When rhombohedral Zr₃C (R-3c, No. 167) is calculated with MACE-MPA-0 (machine-learned potential), the c44 is 43.89 GPa.
We ran PET-OMAD-S (machine-learned potential) on Ta2WTiSi4 (Pmm2) and found that its VRH shear modulus G is 53.13 GPa, its E_VRH is 145.2 GPa, its ν (Hill average) is 0.367, its polycrystalline longitudinal elastic wave velocity vl is 5.090 km s⁻¹, its transverse acoustic velocity vT in polycrystalline form is 2.335 km s⁻¹ and its Debye temperature derived from elastic moduli is 317.4 K.
We ran PET-OMat-S (machine-learned potential) on monoclinic CoNiSb₆ (C2/m, No. 12) (biaxially strained by +2% in the (001) plane) and found that its average volume per atom is 24.8 Å^3/atom.
We ran rVV10 on trigonal Ge₂Sc₂O₅ (P-3m1, No. 164) and found that its formation enthalpy is -2.34 eV/atom.
We ran DFT-PBEsol on orthorhombic Sc₃RuC₄ (Immm, No. 71) (biaxially strained by -2% in the (001) plane) and found that its average volume per atom is 10.9 Å^3/atom. When unstrained Sc3RuC4 (Immm) is measured, the volume is 11.51 Å³/atom (293 K, diffraction).
We ran DFT-PBE on monoclinic ZrTi₅N₆ (C2/m, No. 12) (uniaxial [100] strain of +2.4%) and found that its largest N–ligand distance in the first coordination shell is 2.242 Å and its mean ε_trans is -0.589 %.
When orthorhombic Li₂Sn₂O₅ (Ccc2, No. 37) (uniaxial [010] strain of +1%) is calculated with MACE-MPA-0 (machine-learned potential), the average volume per atom is 15.7 Å^3/atom.
When monoclinic Si₂CGe (Cm, No. 8) (uniaxial [100] strain of -1.2%) is calculated with PBE+D3(BJ), the theoretical band-gap energy is 0.00 eV.
We ran DFT-PBE on NaLiGe2 (C2) and found that its avg. 1NN shell distance (Ge site) is 2.566 Å.
We ran PW91 on rhombohedral ZnSnO₃ (R3c, No. 161) (biaxially strained by -1.2% in the (0001) plane) and found that its effective mass of electrons is 0.18 m_0.
When hexagonal TaMoS₄ (P-6m2, No. 187) is calculated with r²SCAN+D3(BJ)-ATM, the electronic DOS in a window of about ±0.2 eV centered on the Fermi energy is 0.372 states/eV per atom.
When Ge2As2Te5 (P-3m1) (+1.5% uniaxial strain along [11-20], other dimensions held) is calculated with HSE06@PBE (remark: doubtful: the k-points may have missed a band edge, or a crossing of bands), the theoretical band-gap energy is 0.54 eV.
We ran DFT-PBEsol on Na3AgS2 (Ibam) (+1% biaxial strain in the (001) plane) and found that its largest S–ligand distance in the first coordination shell is 2.364 Å and its lattice strain Δd/d0 of the (001) planes is -1.006 %.
When sulvanite Cu₃NbS₄ (P-43m, No. 215) is calculated with DFT-r2SCAN, the bulk modulus B0 is 43 GPa.
When orthorhombic WMo₃ (Pmma, No. 51) (uniaxial [001] strain of +2.4%) is calculated with TPSS, the electronic DOS in a window of about ±0.2 eV centered on the Fermi energy is 0.569 states/eV per atom.
We ran MACE-MPA-0 (machine-learned potential) on orthorhombic AuAg₂Sb₃ (Fmm2, No. 42) (remark: without LO-TO splitting) and found that its ω_max(Γ) is 142 cm^-1.
When monoclinic CSi₂N₄ (P2₁/m, No. 11) is calculated with PET-OMAD-S (machine-learned potential), the formation enthalpy is -0.58 eV/atom.
We ran GFN1-xTB (tight binding) on tetragonal SnCSi₁₄ (P-42m, No. 111) (remark: without LO-TO splitting) and found that its ω_max(Γ) is 512 cm^-1.
We ran PET-MAD-S 1.6 (machine-learned potential) on tetragonal InLiO (P4/mmm, No. 123) and found that its lowest zone-center optical phonon frequency (negative if imaginary) is 145.9 cm^-1.
When tetragonal HfTlAlBi₂ (P-4m2, No. 115) (biaxially strained by -2.4% in the (100) plane) is calculated with rSCAN, the electronic DOS in a window of about ±0.2 eV centered on the Fermi energy is 0.615 states/eV per atom.
When monoclinic K₂Bi₂Cr₂O₇ (C2/m, No. 12) is calculated with PBE+U, the maximum atom-resolved spin moment is 2.800 μ_B.
We ran DFT-PBEsol on orthorhombic Zr₄HfO₁₀ (Immm, No. 71) (P = 12 GPa) and found that its effective mass of electrons is 0.74 m_0.
We ran DFT-HSE06 on pyrophanite (MnTiO₃) (R-3, No. 148) (biaxially strained by -3% in the (0001) plane) and found that its magnetic moment is 0.00 Bohr magnetons per atom.
When cubic BaCaTi₂O₆ (Fm-3m, No. 225) (cell parameters taken from BaSrTi₂O₆) is calculated with WC, the theoretical band-gap energy is 1.74 eV.